{"formula": "CsRbLi4BiSb", "sg": "Pmm2", "xc": "SevenNet-l3i5+D3(BJ) (machine-learned potential)", "remark": "doubtful: it relaxed to a cell whose proportions differ from the given one's by over 8%", "average volume per atom [Å³ per atom]": 30}
{"formula": "Cd3Te2Cl2", "sg": "I213", "xc": "PBEsol+D3", "theoretical VBM–CBM gap [eV]": 1.8}
{"formula": "CoGa2Se4", "sg": "I-42m", "xc": "r2SCAN", "remark": "doubtful", "hole eff. mass (directional harmonic avg.) [m0]": 1.122}
{"formula": "Ga3Al2BP6", "sg": "P3m1", "xc": "HSE06", "mass per unit volume [g/cm³]": 3.351, "mean nearest-neighbour distance [Å]": 2.262, "a-axis length [Å]": 3.766, "unit-cell parameter c [Å]": 18.55, "average distance from the P site to the atoms in its nearest-neighbour shell [Å]": 2.309}
{"formula": "LaPt4Al3", "sg": "R-3m", "case": "+1.5% biaxial strain in the (11-20) plane", "xc": "r2SCAN", "remark": "without LO-TO splitting", "highest Γ-point phonon frequency [cm⁻¹]": 333}
{"formula": "PbNb2O6 (lead metaniobate)", "sg": "C2/m", "case": "biaxially strained by +3% in the (001) plane, cell otherwise fixed", "xc": "MACE-MPA-0 (machine-learned potential)", "remark": "without LO-TO splitting", "highest Γ-point phonon frequency [cm⁻¹]": 786}
{"formula": "AlNiP", "sg": "P-6m2", "xc": "PBEsol", "near-Fermi-level density of states (DOS, window half-width ≈ 0.2 eV) [states/eV per atom]": 0.369, "mean magnitude of the group velocity on the Fermi surface [10⁵ m/s]": 7.863}
{"formula": "B19 TiPt", "sg": "Pmma", "case": "+2.25% shear deformation between [100] and [010]", "xc": "PET-OMat-S (machine-learned potential)", "lowest optical-branch frequency at the BZ center (negative for an imaginary mode) [cm⁻¹]": 65.23}
{"formula": "zincblende boron nitride", "measured": "volume = 5.91 Å³/atom (diffraction)", "xc": "r2SCAN+rVV10", "average volume per atom [Å³ per atom]": 6}
{"formula": "Fr2LuAgI5Br", "sg": "I4mm", "xc": "HSE06", "remark": "doubtful: it includes the strain energy of another functional's geometry", "mixing energy relative to Fr2LuAgBr6 and Fr2LuAgI6 in the Fm-3m structure [meV atom⁻¹]": 2.373}
{"formula": "CaGa2Se4 (calcium selenogallate)", "sg": "P-42m", "xc": "PBEsol+D3(BJ)", "ΔEf [eV atom⁻¹]": -0.8}
{"formula": "TiTa3Zr2N6", "sg": "R32", "xc": "PET-OMat-S (machine-learned potential)", "ΔEf [eV atom⁻¹]": -1.4}